Within DFT-r2SCAN, AuCdSb (P2₁3) is found to have an average volume per atom of 24.8 Å³ per atom.
Within DFT-r2SCAN, NbPdSi (Pnma) (+2% biaxial strain in the (001) plane, other dimensions held) is found to have a computed Eg of 0.00 eV.
Co₂PtNiSi₄ (Amm2) was studied in r²SCAN+rVV10, where its net magnetization equals 0.12 μ_B/atom.
Within SevenNet-l3i5 (machine-learned potential), Pt₂Si₃ (P6₃/mmc) is found to have an average volume per atom of 16.3 Å³ per atom.
Within DFT-HSE06, NaBrI6 (R-3m) is found to have a computed Eg (direct) of 2.108 eV and a hole eff. mass (directional harmonic avg.) of 1.712 m0.
Within DFT-r2SCAN, Mo₂Co₃Si Laves phase is found to have an elastic stiffness constant C44 of 137.6 GPa, a νH of 0.263, a vL (polycrystal) of 7.366 km s⁻¹, a transverse sound velocity vt of the polycrystalline aggregate of 4.177 km s⁻¹ and a θD from elastic constants of 607.1 K.
Within DSH+SOC, gamma-TeO₂ (P2₁2₁2₁) (+1% uniaxial strain parallel to [001]) is found to have a computed Eg of 5.09 eV. Experimentally, unstrained TeO2 (amorphous) has an optical gap of 3.79 eV (UV optical absorption).
tetragonal CaTiO3 (I4/mcm) (+1.6% uniaxial strain along [100]) was studied in DFT (LDA) (remark: doubtful), where its CBM effective mass equals 0.86 m0.
Cr₃Pd (Pm-3n) was studied in DFT-PBEsol, where its bulk modulus B0 equals 261 GPa.
Within DFT-r2SCAN, Li₃TaNb₂Co₃Al₃ (Imm2) (Imm2 ordered phase, 33% dissimilar pairs) is found to have a net magnetization of 0.01 μ_B/atom.
Bi₂SbS (R-3m) was studied in DFT-PBEsol, where its average volume per atom equals 27.6 Å³ per atom.
PbSnTe₂ (P4/mmm) (biaxially strained by -2.25% in the (001) plane) was studied in MS-PBEl, where its elastic strain energy equals 13.77 meV atom⁻¹ and its ⟨σ∥⟩ (tension positive) equals -3.170 GPa.
Ba2CuH6 (I4/mmm) was studied in DFT-r2SCAN, where its density of states within about 0.2 eV of the Fermi energy equals 0.148 states/eV per atom.
Within LAK, SnSeO5 (C2/c) (at 6 GPa) is found to have a CBM effective mass of 0.42 m0.
CsKS (Pnma) was studied in DFT-r2SCAN, where its Hill-averaged shear modulus GH equals 9.46 GPa, its Young's modulus (Voigt–Reuss–Hill average) equals 24.49 GPa, its νH equals 0.294, its vL (polycrystal) equals 3.172 km s⁻¹ and its transverse sound velocity vt of the polycrystalline aggregate equals 1.714 km s⁻¹.
FrK₂NbO₄ (I-42m) (shear strain of +1.5% between the [110] and [001] directions) was studied in B3PW91, where its computed Eg (direct) equals 5.499 eV.
Hf4Ag3PdCu4 (Pmm2) was studied in DFT-PBEsol, where its density of states within about 0.4 eV of the Fermi energy equals 0.440 states/eV per atom and its configurational energy (I4mm ordering taken as zero) equals -1.784 meV atom⁻¹.
Within DFT-PBEsol, CoRhNi₄Zn₂C₂ (I4/mmm) is found to have a lowest Γ-point phonon frequency excluding acoustic modes (imaginary reported as negative) of -51.05 cm⁻¹.
Fe₅PtPdNi (Imma) was studied in DFT-r2SCAN, where its density of states within about 0.4 eV of the Fermi energy equals 0.692 states/eV per atom, its spin polarization near EF equals -61.98 % and its largest on-site spin moment equals 2.983 Bohr magnetons.
Li₃BiSe₄ (I4/mmm) was studied in DFT-PBEsol, where its heat of formation equals -0.63 eV/atom.
Within HSE06+D3, C₈H₁₈As₂O₄ (C2/m) (at 4 GPa) is found to have an average volume per atom of 8.6 Å³ per atom.
Sn₃Ge₂Si₇ (Cm) was studied in DFT-PBEsol, where its density of states within about 0.4 eV of the Fermi energy equals 0.123 states/eV per atom.
Within LMBJ, Ta₂O₅ (P-1) (same cell size and shape as V₂O₅) is found to have a computed Eg (direct) of 4.996 eV. Experimentally, unstrained Ta2O5 (Amm2) has a band gap of 4.0 eV (powder, diffuse reflectance).
TiRhCu₂Ni₂ (Imm2) was studied in PET-OMat-S (machine-learned potential), where its Hill-averaged shear modulus GH equals 78.96 GPa, its Young's modulus (Voigt–Reuss–Hill average) equals 207.3 GPa, its νH equals 0.313, its vL (polycrystal) equals 5.737 km s⁻¹, its transverse sound velocity vt of the polycrystalline aggregate equals 2.993 km s⁻¹ and its θD from elastic constants equals 430.6 K.